Computed values

titanium aluminum carbide 312 MAX phase by HSEsol -> elastic constant C33 344 GPa, elastic constant C44 143 GPa, elastic constant C66 167 GPa
layered LiVO2 (R-3m) by RPBE -> lattice constant a 2.904 Å, lattice constant c 15.063 Å; vs measured: a = 2.84, c = 14.7 Å (α-NaFeO2 type)
infinite-layer LaNiO₂ by optB86b-vdW -> spin moment of Ni 0.62 μB
Y-cesium tin iodide by HSEsol -> theoretical least direct gap 2.66 eV
Heusler Ni2TiGa (Fm-3m) by BEEF-vdW -> volume 13.0 Å³/atom; vs measured: volume 12.71 Å³/atom (diffraction)
spinel zinc thiochromite by PBE+U (remark: the highest polar mode's) -> TO phonon at Γ 360 cm⁻¹
K2CuGa3Se6 (C2/c), on the r2SCAN+rVV10 structure by HSE06 with spin-orbit coupling -> theoretical band gap 2.31 eV
molybdenum sesquisulfide (P2₁/m, no. 11) by PBE+D3 -> lattice constant a 6.048 Å, lattice constant b 3.163 Å, lattice constant c 8.531 Å, cell angle β 102.37 degrees
Rb₃Ti₃O(PO₄)₃(P₂O₇) (Pca2₁, no. 29), geometry optimized with r2SCAN by mTASK -> theoretical least direct gap 3.67 eV; vs measured: band gap 3.54 eV (orthorhombic, UV-Vis diffuse reflectance)
luberoite (Pt₅Se₄) by vdW-DF2 -> volume 21.5 Å³/atom; vs measured: volume 18.35 Å³/atom (diffraction)
Cu₂MnAl Heusler alloy by r2SCAN -> lattice constant a 5.903 Å; vs measured: a = 5.96 Å (bcc, 298 K)
Ba₂B₁₀O₁₇ (P-1, no. 2), geometry optimized with r2SCAN by CAM-B3LYP -> theoretical band gap 10.81 eV
D019 Sc₃In by revPBE+D3 -> lattice constant a 6.291 Å, lattice constant c 5.122 Å; vs measured: a = 6.42, c = 5.18 Å (X-ray diffraction)
FeB-type hafnium monosilicide by PBE0 -> energy of formation -0.88 eV/atom; vs measured: formation enthalpy -142 kJ/mol (298 K)
potassium borohydride (P4₂/nmc, no. 137) by LDA -> volume 10.7 Å³/atom; vs measured: volume 12.01 Å³/atom (diffraction)
cesium sulfate (Pnma, no. 62) by RPBE -> volume 24.0 Å³/atom; vs measured: volume 20.00 Å³/atom (diffraction)
yttrium iron garnet (YIG) by PBE -> static permittivity 28.1; vs measured: static permittivity 16 (garnet, ceramic, at X-band)
Ba4Cu3Ge20 (Pm-3n) by MS2 -> energy of formation -0.30 eV/atom
211 MAX phase Nb₂AlC by SCAN -> volume 14.5 Å³/atom
KTP-type rubidium titanyl arsenate by r2SCAN (remark: of the electrons alone, at long wavelengths) -> refractive index 1.89, birefringence 0.107; vs measured: refractive index 1.885 (orthorhombic, single crystal, at 1064 nm, greatest principal value), size of the birefringence 0.0782 (at 1064 nm)
L12 PdCu₃ (Pm-3m, no. 221) by r2SCAN -> volume 12.4 Å³/atom; vs measured: volume 12.56 Å³/atom (diffraction)
Pb₇O₄(BO₃)Br₃ (C2/c, no. 15) by r2SCAN -> volume 21.9 Å³/atom; vs measured: volume 21.17 Å³/atom (293 K, diffraction)
CeRhIn5 (P4/mmm) by r2SCAN0 -> lattice constant a 4.661 Å, lattice constant c 7.539 Å; vs measured: a = 4.653, c = 7.538 Å (tetragonal HoCoGa5 type, single crystal, powder x-ray diffraction)
beta-sodium borohydride (P4₂/nmc, no. 137) by revTPSS -> isotropic shear modulus 10.6 GPa, isotropic Young's modulus 26.9 GPa, isotropic Poisson's ratio 0.266
calcium gallate (Pna2₁, no. 33) by RPBE (remark: of the electrons alone, at long wavelengths) -> refractive index 1.86, birefringence 0.0462; vs measured: CaGa2O4 (phase not stated): refractive index 1.778 (at 589 nm, greatest principal value)
rhombohedral antimony telluride by rev-vdW-DF2 -> volume 32.7 Å³/atom; vs measured: volume 31.97 Å³/atom (302 K, diffraction)
GdScO3 (Pnma) by vdW-DF3-opt2 -> volume 12.5 Å³/atom; vs measured: volume 12.47 Å³/atom (diffraction)
cubic Laves phase CePt₂ by vdW-DF3-opt2 -> volume 19.1 Å³/atom
zirconium silicon sulfide (P4/nmm, no. 129) by LDA -> longitudinal speed of sound 7.42 km/s, transverse speed of sound 4.44 km/s, Debye temperature 575 K
TeI4 (I41/amd), on the r2SCAN+rVV10 structure by PBE0 -> theoretical band gap 2.90 eV
scheelite-type PbWO4 (I41/a) by HSE06 -> isotropic shear modulus 24.7 GPa, isotropic Young's modulus 66.3 GPa, isotropic Poisson's ratio 0.342, elastic constant C11 107 GPa, elastic constant C12 63.8 GPa, elastic constant C13 50.4 GPa
tantalum trichloride (C2/m, no. 12) by BEEF-vdW, with its ensemble's spread -> energy of formation -1.27 eV/atom; vs measured: TaCl3 (phase not stated): formation enthalpy -540 kJ/mol (nonstoichiometric phase)